First-principles data

Compound, Symmetry, Theory, Remark, Result, experimental value
Ba2Mg12Ge7, "P-3, trigonal", hybrid DFT (HSE06), -, calculated least direct gap 0.66 eV; calculated band gap with spin-orbit coupling 0.37 eV, -
K3Pb2NpS6, "C2/m, monoclinic", hybrid DFT (HSE06), -, calculated least direct gap 1.43 eV, -
BaSb2Te4, "Cmcm, orthorhombic", r2SCAN+rVV10, -, calculated least direct gap 0.26 eV; calculated band gap with spin-orbit coupling 0.00 eV, -
Ra2CrNbO6, "Fm-3m, cubic", r2SCAN+U, -, calculated least direct gap 2.64 eV; calculated band gap with spin-orbit coupling 2.50 eV, -
TlCrCl3, "Pnma, orthorhombic", r2SCAN+U+rVV10, -, calculated least direct gap 1.18 eV; calculated band gap with spin-orbit coupling 1.15 eV, -
barium yttrium niobate (Ba2YNbO6), "I4/m, tetragonal", hybrid DFT (HSE06), -, calculated least direct gap 4.60 eV; calculated band gap with spin-orbit coupling 4.60 eV, "Ba2YNbO6 (Fm-3m): band gap = 3.8 eV (powder, diffuse reflectance)"
CuAlHfS4, "Imma, orthorhombic", hybrid DFT (HSE06), -, calculated least direct gap 1.08 eV; calculated band gap with spin-orbit coupling 1.08 eV; calculated least direct gap with spin-orbit coupling 1.08 eV, -
Na2TaNbSe4, "P-6m2, hexagonal", hybrid DFT (HSE06), -, calculated least direct gap 1.32 eV; calculated band gap with spin-orbit coupling 0.75 eV; calculated least direct gap with spin-orbit coupling 1.08 eV, -
BaNd2MnS5, "I4/mcm, tetragonal", hybrid DFT (HSE06), 4f levels left out, calculated least direct gap 2.09 eV, -
SrNdCuS3, Pnma, DFT (r2SCAN), 4f levels left out, calculated least direct gap 1.42 eV, "band gap = 1.94 eV (powder, diffuse reflectance)"
Gd4N2Se3, "C2/m, monoclinic", hybrid DFT (HSE06), -, calculated least direct gap 2.24 eV, -
Ba2OsH6, "Fm-3m, cubic", DFT (r2SCAN), -, calculated least direct gap 2.53 eV; calculated band gap with spin-orbit coupling 2.01 eV, -
Na2ZrSeS2, "C2/m, monoclinic", hybrid DFT (HSE06), -, calculated least direct gap 2.77 eV; calculated band gap with spin-orbit coupling 2.47 eV, -
K6CdTe4, "P63mc, hexagonal", hybrid DFT (HSE06), -, calculated least direct gap 2.38 eV; calculated band gap with spin-orbit coupling 2.20 eV; calculated least direct gap with spin-orbit coupling 2.20 eV, "band gap = 2.51 eV (powder, optical)"
NaReF8, "P4/nmm, tetragonal", DFT (r2SCAN), -, calculated least direct gap 2.18 eV; calculated band gap with spin-orbit coupling 2.13 eV, -
AgIn3As2Te2, "P-4m2, tetragonal", hybrid DFT (HSE06), -, calculated least direct gap 0.42 eV; calculated band gap with spin-orbit coupling 0.25 eV; calculated least direct gap with spin-orbit coupling 0.25 eV, -
CsNaSi2O5, "Pna21, orthorhombic", DFT (r2SCAN), -, calculated least direct gap 5.31 eV, -
BaPdCm2O5, "P4/mbm, tetragonal", DFT (r2SCAN), -, calculated least direct gap 2.25 eV, -
RbTlCoO3, "P-1, triclinic", hybrid DFT (HSE06), -, calculated least direct gap 1.46 eV; calculated band gap with spin-orbit coupling 1.43 eV, -
Na2SrVO(PO4)2, "Pnma, orthorhombic", hybrid DFT (HSE06), -, calculated least direct gap 4.10 eV, -
La2NiScO6, "P21/c, monoclinic", hybrid DFT (HSE06), -, calculated least direct gap 2.59 eV, -
LiYMo3O8, "P3m1, trigonal", hybrid DFT (HSE06), -, calculated least direct gap 1.56 eV, -
Mg2(BO3)F, "Pnma, orthorhombic", hybrid DFT (HSE06), -, calculated least direct gap 6.57 eV; calculated band gap with spin-orbit coupling 6.54 eV, -
AgCd2GaS4, "I-42m, tetragonal", hybrid DFT (HSE06), -, calculated least direct gap 2.10 eV; calculated band gap with spin-orbit coupling 2.09 eV, "AgCd2GaS4 (orthorhombic): optical gap = 2.15 eV (300 K, n-type); AgCd2GaS4 (Pmn21): band gap = 2.28 eV (single crystal, 297 K, optical absorption edge)"